DFT results

compound & space group & system & theory & remark & result & lab value \\
\hline
Au4Pd & C2/m, no. 12 & +3% biaxial strain in the (010) plane & PBE & - & average DOS within approximately ±0.2 eV of the Fermi level 0.322 states/eV per atom & - \\
TaNbMo2 & P2/m & - & TPSS & - & average DOS within approximately ±0.2 eV of the Fermi level 0.642 states/eV per atom; Fermi-surface average of vF 6.193 10⁵ m/s & - \\
Sr2TiIrS6 & I4/m & - & LAK & - & average DOS within approximately ±0.2 eV of the Fermi level 0.412 states/eV per atom & - \\
ordered W0.5Mo0.5O3 & - & two-dimensional crystal & GLLB-SC & - & calculated band-gap energy 2.7 eV & - \\
Ga5InAs3Sb3 & Cm, no. 8 & +4.5% shear strain between [100] and [010] & PBE+D3 & - & energy difference ΔE with respect to the unstrained lattice 4.558 meV/atom; τ 1.179 GPa & - \\
AlBP2 & R3m, no. 160 & - & PBE+D4 & - & calculated band-gap energy 0.6 eV & - \\
Ta2VP3 & P-6 & - & PBEsol & - & formation energy per atom -0.4 eV atom⁻¹ & - \\
NiPd3Ge2Si2 & Pm, no. 6 & -1% biaxial strain in the (001) plane & MACE-MPA-0 (machine-learned potential) & - & cell volume per atom 15 Å^3/atom & - \\
MnCo3 & Pm-3m & - & r²SCAN & doubtful & c11 135.0 GPa; c12 145.1 GPa; c44 85.07 GPa & - \\
RuNi3Ge4 & Pm & +1.2% uniaxial strain along [001] & PBEsol & - & average DOS within approximately ±0.2 eV of the Fermi level 0.285 states/eV per atom; energy difference ΔE with respect to the unstrained lattice 0.915 meV/atom; uniaxial stress (tension positive) 1.949 GPa & - \\
CdI2-type HfSe2 & - & - & HSE06 & - & calculated band-gap energy 0.9 eV & band gap 1.1 eV \\
BiCuF4 & Cmmm, no. 65 & - & SevenNet-l3i5 (machine-learned potential) & doubtful: it relaxed to a cell whose proportions differ from the given one's by over 8% & softest optical mode frequency at q = 0 (negative if unstable) -65.87 cm^-1 & - \\
ZnNa2 & I4/mcm, no. 140 & - & MACE-MPA-0 (machine-learned potential) & doubtful: it relaxed to a cell whose proportions differ from the given one's by over 8% & Voigt–Reuss–Hill shear modulus 7.33 GPa; aggregate Young's modulus Y (VRH) 18.72 GPa; c11 19.23 GPa; c12 12.01 GPa; c13 8.93 GPa; c33 27.98 GPa & - \\
Na6SiWO8 & P2 & - & LDA & - & calculated band-gap energy 2.9 eV & - \\
ScAl4BN6 & P3m1 & - & PET-OMat-S (machine-learned potential) & - & softest optical mode frequency at q = 0 (negative if unstable) 72.38 cm^-1 & - \\
CoPt2TiSi4 & Pm, no. 6 & - & PBEsol & - & average DOS within approximately ±0.2 eV of the Fermi level 0.397 states/eV per atom & - \\